DFT results

(1 1 0) As1 W1 surface (I4$_1$md), 4.7-Å-thick slab
functional: MACE-MPA-0 (machine-learned potential)
surface energy: 0.8 J/m²

Al4 Fe7 Ga1 (P-3m1)
functional: DFT-LDA
remark: doubtful: it includes the strain energy of another functional's geometry
energy of formation: -0.2 eV per atom

As1 In1 (P4$_2$/mnm), neutral interstitial H atom (H$_{\mathrm{i}}$), 32-atom simulation cell
functional: r2SCAN+D3(BJ)
calculated widest gap near the Fermi level: 0.271 eV
calculated gap between filled and empty levels: 0.000 eV
experiment: undoped As1 In1 (cubic, F-43m): band gap = 0.36 eV (300 K)

In1 Se4 Y8 (I4/m)
functional: DFT (PBEsol)
lowest optical phonon at the zone centre (negative if imaginary): 20.18 cm⁻¹

2H-SnS$_2$
functional: rev-vdW-DF2
calculated widest gap near the Fermi level: 1.152 eV
calculated gap between filled and empty levels: 1.152 eV
experiment: band gap = 2.48 eV (2H polytype, hexagonal layered, single crystal, 0 K, FTIR optical absorption)

Nb2 Sn1 (I4/mmm)
functional: DFT (PBEsol)
volume: 19 Å³ per atom

RbCl3 (P-1), (100) surface, 11.0 Å film
functional: HSE06 hybrid DFT
electron affinity: 3.9 eV

Ni1 Se1 (R-3m), freestanding sheet, number of layers: 1
functional: r2SCAN meta-GGA
work function: 4.8 eV

bcc Nb, substitutional Pd (PdNb), 1/32 substitution
functional: MACE-MPA-0 (machine-learned potential)
substitution energy: -0.9 eV

Cu1 O3 Sr2 (Immm), P dopant on an O site (PO) (next to 2 Cu), 1/15 substitution
functional: r2SCAN meta-GGA
lattice constant a: 3.622 Å
lattice constant b: 4.020 Å
lattice constant c: 12.64 Å
mean distance from the doped site to its 2 nearest neighbours: 2.196 Å
change in volume per atom: 5.967 %

In2S2Se (R-3m), sheet, 1 layer
functional: DFT (PBEsol)
electron affinity: 5.8 eV

Mn1 S6 Te2 (C2/m), neutral Te vacancy (VTe), 27-atom simulation cell
functional: B3LYP
remark: doubtful: the moment doesn't fit the electron count, so bands are partly filled on this k-mesh
calculated widest gap near the Fermi level: 0.230 eV
calculated gap between filled and empty levels: 0.000 eV
net spin moment of the cell: 8.5 μB
largest spin moment on one atom: 3.386 μB

Sr2Rh4Sn3Sb (C222), Pb substituting for Sn (5-fold site), 1 in 9
functional: r2SCAN meta-GGA
substitution energy: 0.7 eV

As2 Li4 Sr1 (R-3m)
functional: PET-OMAD-S+D3(BJ) (machine-learned potential)
lowest optical phonon at the zone centre (negative if imaginary): 98.22 cm⁻¹

Tl2TiO3 (Pnma), (100) surface, 18.9 Å film
functional: DFT (PBEsol)
electron affinity: 3.1 eV

Ba1 Ge2 Mg2 Zn2 (R-3m), Sb dopant on a Ge site (SbGe), 1/8 substitution
functional: DFT (PBEsol)
density of states within about 0.4 eV of the Fermi level: 0.249 states/eV per atom

Bi2 Ge1 S2 Te2 (R3m)
functional: HSE06 hybrid DFT
calculated band gap: 1.2 eV

TaAl7 (Fm-3m), neutral Al-on-Ta antisite, 64-atom cell
functional: r2SCAN meta-GGA
mean outward shift of the defect site's first shell of neighbours: 0.001 Å
largest shift of a host atom: 0.041 Å

Sc2 Zn2 Zr3 (R3m)
functional: DFT (PBEsol)
energy of formation: -0.2 eV per atom

Ba8 La1 O10 Y1 (P4)
functional: r2SCAN meta-GGA
calculated band gap: 0.0 eV

(0 1 0) As3 B2 In2 Sb1 surface (Cm), 7.4-Å-thick slab
functional: DFT (PBEsol)
ionization potential: 4.6 eV

Hf2 Se6 Ti1, Sb dopant on a Ti site (SbTi) in a sheet, 1/4 substitution
functional: r2SCAN+D3(BJ)
work function: 5.9 eV

MgZnS2 (P3m1), (11-20) surface, 9.7 Å film
functional: r2SCAN+rVV10
ionization potential: 6.5 eV

WGeAs (C2/m), (010) surface, 4.9 Å film
functional: PET-MAD-S 1.6 (machine-learned potential)
surface energy: 1.7 J/m²

(1 0 0) Mo6 Ta1 surface (I4/mmm), 6.3-Å-thick slab
functional: r2SCAN+SOC
remark: doubtful: it includes the strain energy of another functional's geometry
surface energy: 3.6 J/m²

SiSn (P1), Sb substituting for Sn (next to 2 Si and 2 Sn), 1 in 16
functional: r2SCAN meta-GGA
density of states within about 0.4 eV of the Fermi level: 0.177 states/eV per atom

Cu2 Hf1 P2 (P-3m1)
functional: PET-OMAD-S (machine-learned potential)
volume: 15 Å³ per atom

ordered Sr$_2$Mg$_{0.5}$Zn$_{0.5}$SbAs (Cm)
functional: GLLB-SC
calculated band gap: 1.0 eV

Ni7 Pd1 (Fm-3m), neutral Ni antisite on the Pd site (NiPd), 32-atom simulation cell
functional: DFT-LDA
density of states within about 0.4 eV of the Fermi level: 1.651 states/eV per atom
spin polarisation near the Fermi level: -58.13 %
largest spin moment on one atom: 0.672 μB

Ni1 O8 Pt3 (R-3m), freestanding sheet, number of layers: 1
functional: HSE06 hybrid DFT
calculated band gap: 2.3 eV

B3 Cd5 Cl1 O9 (Cm)
functional: GW (G₀W₀@r2SCAN)
calculated widest gap near the Fermi level: 3.545 eV
calculated gap between filled and empty levels: 3.545 eV

ordered Mg$_{0.5}$Cd$_{0.5}$Te$_{0.25}$Se$_{0.75}$ (C2)
functional: DFT (PBEsol)
bulk modulus: 46 GPa